Calculated properties

Compound	Symmetry	Case	lab value	Theory	Remark	Result
Ti₅MoSi₂	P4̄m2	-	-	PET-OMat-S (machine-learned potential)	-	bulk modulus 141 GPa
C₂H₃P₅O₂	P2₁2₁2₁	-	-	optB86b-vdW	doubtful: it includes the strain energy of another functional's geometry	energy of formation -0.19 eV per atom
Zr₃Pd₄In₂	P3̄m1	9 GPa	-	HISS	-	computed band gap 0.00 eV
ZrTaPd₈	Cmmm	-	-	HSE06	-	density of states within about 0.2 eV of the Fermi level 0.628 states/eV per atom
orthorhombic antiperovskite Ca₃SiO	Pnma	3 GPa	Ca3SiO (Pnma) at ambient pressure: band gap 0.87 eV (powder, diffuse reflectance)	HSE06	-	computed smallest direct gap 0.544 eV
ScAgSe₂	P3m1	-	-	r2SCAN	-	volume 23.8 Å³ per atom
U2Pt2Sn	P4/mbm	-	-	r2SCAN	doubtful	volume 22.6 Å³ per atom
MnFe₄Pd₂Ni	P4/mmm	[100] axis strained uniaxially by +2.4%	-	PBEsol	-	density of states within about 0.2 eV of the Fermi level 0.850 states/eV per atom; spin polarisation near the Fermi level -14.17 %; largest spin moment on one atom 2.918 μB; energy relative to the unstrained cell 4.754 meV/atom; uniaxial stress, positive in tension 4.949 GPa
Mo₄Cu₃O₁₂	Im3̄	-	-	BEEF-vdW	doubtful: it includes the strain energy of another functional's geometry	energy of formation -1.55 eV per atom
WMoO6	R3m	-1% biaxial strain in the (0001) plane	-	r2SCAN	-	mean electron mass 0.79 electron masses
ordered Cd₀.₅Hg₀.₅S	P2₁/m	-	-	HSE06	-	computed smallest direct gap 1.490 eV; hole mass (harmonic mean over directions) 0.370 m_e
C10H10O4Se2	P-1	-	-	TPSSh	-	computed band gap 3.65 eV
Zr₄PdPtNi₂Si₄	Pm	-	-	PBEsol	-	volume 17.2 Å³ per atom
NbSi2O6	P-31m	-	-	PBEsol+DMFT	-	largest lasting moment of a d shell in the paramagnet 0.936 μB; largest instantaneous moment of a d shell 1.474 μB
VRuGa	P6₃/mmc	constrained to the VNiGa lattice	-	PET-OMat-S (machine-learned potential)	-	bulk modulus 290 GPa
Ge₃Sn₄C₃	R3m	2.5 GPa	-	r2SCAN	-	lattice constant a 3.291 Å; lattice constant c 59.58 Å; density 6.495 g/cm³; mean distance to the nearest neighbour 2.185 Å; shortest distance from Sn to its first shell of neighbours 2.169 Å; longest distance from Sn to its first shell of neighbours 3.291 Å
SnSbF5	P1	-	-	HSE06	-	computed smallest direct gap 4.906 eV
Pb₆Se₅	C2/m	-	-	MN15-L	-	density of states within about 0.4 eV of the Fermi level 0.207 states/eV per atom
Al₇As₄Sb₃	R3	-	-	PBEsol	-	volume 25.4 Å³ per atom
Cd₂Be₃Te₅	I4̄m2	-	-	PET-OMat-S (machine-learned potential)	-	elastic constant C44 27.92 GPa; Poisson's ratio (Hill average) 0.289; longitudinal speed of sound in a polycrystal 3.815 km/s; transverse speed of sound in a polycrystal 2.079 km/s; elastic Debye temperature 228.4 K
TaCoSi	P4₂/mmc	-	-	r2SCAN	-	reflectance at 589 nm 49.05 %; refractive index at 589 nm 4.392; extinction coefficient at 589 nm 2.325; refractive index at 193 nm 1.809; extinction coefficient at 193 nm 2.766
tetragonal InTe	I4/mcm	+1.6% uniaxial strain along [001]	unstrained InTe (TlSe type, tetragonal, I4/mcm): a = 8.437, c = 7.139 Å; unstrained InTe (tetragonal, I4/mcm): density 6.29 g/cm³	r2SCAN	-	lattice constant a 8.566 Å; lattice constant c 7.326 Å; density 5.991 g/cm³; mean distance to the nearest neighbour 3.039 Å; shortest distance from Te to its first shell of neighbours 2.838 Å; longest distance from Te to its first shell of neighbours 2.838 Å
Au₆Si	P4/mmm	-	-	BEEF-vdW	-	bulk modulus 111 GPa
B₂PAs	P3m1	(0001) biaxial strain, ε = +2.4%	-	GFN1-xTB (tight binding)	-	energy relative to the unstrained cell 17.74 meV/atom; mean in-plane stress, positive in tension 8.968 GPa